Simulation summary

Compound & Symmetry & System & Functional & Result & experimental value \\
\hline
In(SeO$_4$)(OH) & P2$_1$/c & - & HSE06+D3 & calculated band gap 4.5 eV & - \\
RbLa$_3$Hf$_4$Sb$_2$Te$_2$O$_{24}$ & P1 & - & DFT-r2SCAN & shear modulus 78 GPa; Young's modulus 199 GPa & - \\
SLAO & P4$_2$/nmc & - & DFT-HSE06 & calculated band gap 4.7 eV & - \\
Pa$_2$Ni$_9$P & Immm & - & DFT-r2SCAN & formation energy -0.5 eV per atom & - \\
Rh$_3$Pd$_5$Zn$_6$Te & Pmm2 & - & DFT-r2SCAN & formation energy -0.5 eV per atom & - \\
Rb$_2$HfO$_2$(O$_2$) & C2/c & - & DFT-r2SCAN & formation energy -2.3 eV per atom & - \\
TiNF & Pmmn & - & vdW-DF-cx & formation energy -2.3 eV per atom & - \\
NiCu$_8$Sn$_3$ & Cmcm & - & DFT-r2SCAN & formation energy 0.0 eV per atom & - \\
Al$_5$GeP$_4$ & I$\bar{4}$ & - & DFT-PBEsol & calculated band gap 0.0 eV & - \\
HfTi3Ru4 & Im-3m & (321) surface & DFT-r2SCAN & surface energy 2.9 J/m² & - \\
Mn$_2$PtB$_2$ & Cmmm & - & DFT-r2SCAN & shear modulus 120 GPa; Young's modulus 296 GPa & - \\
CaMn(PO$_4$)$_2$ & C2/m & - & r²SCAN+U & magnetic moment 0.0 μB per atom & - \\
yttrium oxyborate & Pnma & - & DFT-r2SCAN & bulk modulus 143 GPa & - \\
Hg$_6$SiAs$_2$S$_2$F$_6$ & R3m & - & r²SCAN+rVV10 & volume 20 Å³ per atom & - \\
Lu$_2$Hf$_4$Ta$_2$C$_7$O & R$\bar{3}$m & no spin & DFT-r2SCAN & volume 12 Å³ per atom & - \\
Fe$_6$CoAu$_2$ & Immm & - & DFT-r2SCAN & density 10.99 g/cm³; energy above competing phases 105 meV/atom; cohesive energy 4.35 eV/atom; states at Fermi level 0.53 per eV per atom & - \\
Sr$_2$CrWO$_6$ & I4/mmm & - & r²SCAN+U & magnetic moment 0.0 μB per atom & - \\
beta-TeO2 & Pbca & - & DFT-HSE06 & calculated band gap 3.3 eV & optical gap = 3.7 eV (optical absorption) \\
LuBiO4 & Cmmm & - & r²SCAN+rVV10 & density 9.01 g/cm³; energy above competing phases 43 meV/atom; cohesive energy 5.30 eV/atom & - \\
Ta$_8$Nb$_4$N$_{11}$ & R$\bar{3}$m & (0001) surface plane & DFT-r2SCAN & surface energy 2.8 J/m² & - \\
Mg$_{14}$Cd$_6$Zn$_{14}$SnSe$_{35}$ & Cm & (010) surface plane & DFT-r2SCAN & surface energy 0.3 J/m² & - \\
RhIr$_3$P$_2$ & I4$_1$md & (110) surface plane & DFT-r2SCAN & work function 5.0 eV & - \\
Zr$_3$Tl$_2$B$_4$ & P$\bar{6}$m2 & - & DFT-r2SCAN & magnetic moment 0.0 μB per atom & - \\
Y$_2$Re$_3$Ir & R$\bar{3}$m & (10$\bar{1}$1) surface plane & DFT-r2SCAN & work function 2.6 eV & - \\